DFT results

formula	symmetry	system	experiment	theory	remark	result
CaMg2Bi2	P-3m1	-	-	HSE06@PBE	-	calculated band gap 1.16 eV
WV2Ru	Fm-3m	-	-	r2SCAN	-	volume 13.9 Å³ per atom
CuAl	Pm-3m	-	-	PBEsol	-	density of states within about 0.2 eV of the Fermi level 0.318 states/eV per atom; mean Fermi velocity 8.820 10⁵ m/s; elastic constant C11 123.1 GPa; elastic constant C12 133.9 GPa; elastic constant C44 53.76 GPa
CsCl-type MgAg	-	-	volume 18.16 Å³/atom (diffraction)	r2SCAN	-	volume 18.0 Å³ per atom
boron nitride (BN)	P-6m2	(0001) plane strained biaxially by +1.5%	BN (cubic, F-43m): Poisson's ratio 0.121 (298 K, isotropic aggregate average from single-crystal elastic constants)	rev-vdW-DF2	-	elastic constant C33 34.78 GPa; elastic constant C44 13.66 GPa; energy relative to the unstrained cell 12.83 meV/atom; mean in-plane stress, positive in tension 15.03 GPa; Poisson's ratio (Hill average) 0.179
Lu3PbC	Pm-3m	-	-	PBEsol	without LO-TO splitting	highest zone-center phonon 453 cm⁻¹
zinc-blende AlP	F-43m	+1% biaxial strain in the (001) plane, other dimensions held	-	PBE	doubtful: the result may have an error that comes from the set-up or the analysis	electron effective mass 0.34 electron masses
TiAu2Al	Fm-3m	-	-	PBEsol	-	volume 16.2 Å³ per atom
3C-gallium phosphide	-	constrained to the AlP lattice	unstrained GaP (zincblende, F-43m): smallest direct gap 2.78 eV (300 K, at zone centre)	WC	-	calculated smallest direct gap 1.588 eV
sphalerite zinc selenide	-	external pressure of 1 GPa	ZnSe (F-43m) at ambient pressure: band gap 2.58 eV (298 K)	mBJ	-	calculated band gap 2.92 eV
SiGe	Imm2	-	-	PET-MAD-S 1.6 (machine-learned potential)	-	volume 22.6 Å³ per atom
Ag	Fm-3m	+1.5% biaxial strain in the (001) plane, other dimensions held	-	PBEsol	doubtful	density of states within about 0.2 eV of the Fermi level 0.270 states/eV per atom
AlIn2N2P	I-4m2	-	-	SevenNet-0 (machine-learned potential)	doubtful: it relaxed to a cell whose proportions differ from the given one's by over 8%	shear modulus (Hill average) 14.62 GPa; Young's modulus (Hill average) 41.74 GPa; elastic constant C11 139.3 GPa; elastic constant C12 52.39 GPa; elastic constant C13 88.98 GPa; elastic constant C33 135.5 GPa
rock-salt barium sulfide	Fm-3m	(001) plane strained biaxially by +2%	-	PBEsol	-	hole mass (harmonic mean over directions) 0.543 m_e; shear modulus (Hill average) 24.93 GPa; Young's modulus (Hill average) 61.85 GPa; energy relative to the unstrained cell 7.877 meV/atom; mean in-plane stress, positive in tension 2.038 GPa
B3N2As	I-4m2	under biaxial strain of +1.6% in the (001) plane, other dimensions fixed	-	PBE	-	energy relative to the unstrained cell 7.359 meV/atom; mean in-plane stress, positive in tension 8.889 GPa
MgNiSb	F-43m	constrained to the MgPdSb lattice	-	LDA	-	magnetic moment 0.00 μB per atom